rhombohedral ThNF (R-3m, No. 166), +2.25% biaxial strain in the (0001) plane, other dimensions held by TPSS -> theoretical smallest valence-to-conduction band gap at the same k-point 2.308 eV; vs experiment: unstrained ThNF (R-3m): band gap 3.0 eV (approximate experimental value)